Simulation summary

r²SCAN gives Fe2TcAl in Fm-3m a volume of 12.9 Å³ per atom.
r²SCAN gives monoclinic Ba2O9V3 in P2_1 a volume of 14.9 Å³ per atom. In experiments on it, the volume is 14.70 Å³/atom (diffraction).